With a Pourbaix diagram (r²SCAN, with tabulated energies of ions and oxides), we obtain for BaPt (P63/mmc, hexagonal) (pH: 1) an aqueous decomposition free energy ΔG_pbx at 0.8 V and pH 1 of 2.93 eV atom⁻¹, a proportion of atoms other than O and H forming aqueous or gaseous species at 0.8 V and pH 1 of 50 % and a volume of O-bearing solid corrosion products normalized to the volume of material consumed (pH 1, 0.8 V) of 0.0.